Computed values

Ga3Al2P2Sb3 in R3m by HSE06 => theoretical minimum vertical band gap 0.852 eV, orientationally averaged effective hole mass (harmonic average) 0.170 m0
orthorhombic Li₂GeSSe₂ in #36 by HISS => theoretical minimum vertical band gap 3.445 eV
SnI2 in P3m1, on the lattice of PbI2 by rVV10 => theoretical minimum vertical band gap 1.601 eV; vs experiment: SnI2 (layered 2H-PbI2 type (1T) monolayer, P-3m1): band gap 2.94 eV (monolayer, film, scanning tunnelling spectroscopy)
orthorhombic Ag₂CdGeS₂Se₂ in #42 by HSE06 => theoretical minimum vertical band gap 1.183 eV
rhombohedral Sc₃In₃HfSe₈ (scandium indium hafnium selenide) in #166 by HSEsol => theoretical minimum vertical band gap 0.515 eV
cubic Rb₃RhH₆ (rubidium rhodium hydride) in #225, ε_[110] = -1.6%, uniaxial by HISS+SOC => theoretical minimum vertical band gap 5.163 eV
CdSiF6 in R-3, -2% biaxial strain in the (10-10) plane by r²SCAN => theoretical minimum vertical band gap 6.267 eV
SiS2-type beryllium bromide by HSE06+D3(BJ) => theoretical minimum vertical band gap 6.721 eV
trigonal Sc₂InGaO₆ (scandium indium gallium oxide) in #164, under an applied pressure of 6 GPa by HSE06 => theoretical minimum vertical band gap 4.021 eV
trigonal Ba₂SCl₂ in #164 by HSE06+D3 => theoretical minimum vertical band gap 4.531 eV
trigonal AlB₇N₈ in #156, (0001)-plane biaxial strain: +1% by mBJ => theoretical minimum vertical band gap 6.183 eV
orthorhombic CuGaSeTe in #24, (100)-plane biaxial strain: +1.6% by HSE06 => theoretical minimum vertical band gap 1.105 eV, ΔE vs. the undeformed cell 2.709 meV atom⁻¹, ⟨σ∥⟩ (tension positive) 1.198 GPa; vs experiment: CuGaSeTe (I-42d): band gap 1.4 eV (film, optical transmittance and reflectance)
monoclinic In₅P₂As₂Sb in #8 by HSE06 => theoretical minimum vertical band gap 0.445 eV
Na4RaP2 in R-3m, -2% uniaxial strain along [1-100] by r²SCAN => theoretical minimum vertical band gap 1.187 eV
trigonal BaSn₂Te₃ (barium tin telluride) in #164 by DSH => theoretical minimum vertical band gap 1.078 eV
CsRbV2N4 in F-43m, +1% uniaxial strain along [110] by HSE06 => theoretical minimum vertical band gap 1.288 eV, ΔE vs. the undeformed cell 0.726 meV atom⁻¹, tension-positive uniaxial stress 1.339 GPa